{"compound": "HfWTi2Si4", "space_group": "Pmm2", "method": "DFT (PBEsol)", "unit cell dimension a [Å]": 3.031, "b lattice parameter [Å]": 8.196, "unit-cell edge length c [Å]": 4.889, "calculated density [g cm⁻³]": 7.798, "average distance from each atom to its closest neighbor [Å]": 2.615}
{"compound": "MgHg2STe2", "space_group": "I-4m2", "system": "+1% biaxial strain in the (110) plane", "method": "PET-OMat-S (machine-learned potential)", "mean atomic volume [Å3/atom]": 32.8}
{"compound": "MoTa3N2", "space_group": "P3m1", "method": "RPA@r2SCAN", "formation energy [eV per atom]": -0.66}
{"compound": "AuPd2Pt", "space_group": "P4/mmm", "system": "+3% biaxial strain in the (001) plane", "method": "PET-OMat-S (machine-learned potential)", "mean atomic volume [Å3/atom]": 16.1}
{"compound": "Ag2Te2S", "space_group": "C2/m", "method": "PET-OMat-S (machine-learned potential)", "remark": "without LO-TO splitting", "highest phonon wavenumber at q = 0 (without LO–TO splitting) [1/cm]": 294}
{"compound": "Al7Ag5", "space_group": "Amm2", "method": "MACE-MPA-0 (machine-learned potential)", "mean atomic volume [Å3/atom]": 16.7}
{"compound": "InCrGaF6", "space_group": "C2", "method": "r2SCAN+rVV10", "mean atomic volume [Å3/atom]": 16.1}
{"compound": "SnFe6Si", "space_group": "P4/mmm", "system": "+1.2% uniaxial strain along [110]", "method": "PBEsol+DMFT", "max. long-lived d moment (PM state) [μ_B]": 2.404, "maximum instantaneous local moment of a d shell [μ_B]": 2.639}
{"compound": "ZrV3S3Se5", "space_group": "Cm", "method": "r2SCAN+D3(BJ)", "net magnetization [Bohr magnetons per atom]": 0.27}
{"compound": "Ag4HfSc3", "space_group": "I4/mmm", "system": "I4/mmm order with 50% unlike pairs", "method": "r2SCAN meta-GGA", "electronic DOS in a window of about ±0.4 eV centered on the Fermi energy [states/eV per atom]": 0.959, "total energy with respect to the P4/mmm-ordered phase [meV/atom]": 4.892}
{"compound": "Bi2NiZr6", "space_group": "P-62m", "measured": "a = 7.827, c = 3.721 Å (polycrystal, powder XRD)", "method": "r2SCAN meta-GGA", "calculated density [g cm⁻³]": 8.522, "average distance from each atom to its closest neighbor [Å]": 2.860, "unit cell dimension a [Å]": 7.874, "unit-cell edge length c [Å]": 3.716, "mean first-shell distance at the Zr site [Å]": 2.766}
{"compound": "In4YLaCa2Si4", "space_group": "C2/m", "method": "WC", "electronic DOS in a window of about ±0.4 eV centered on the Fermi energy [states/eV per atom]": 0.380}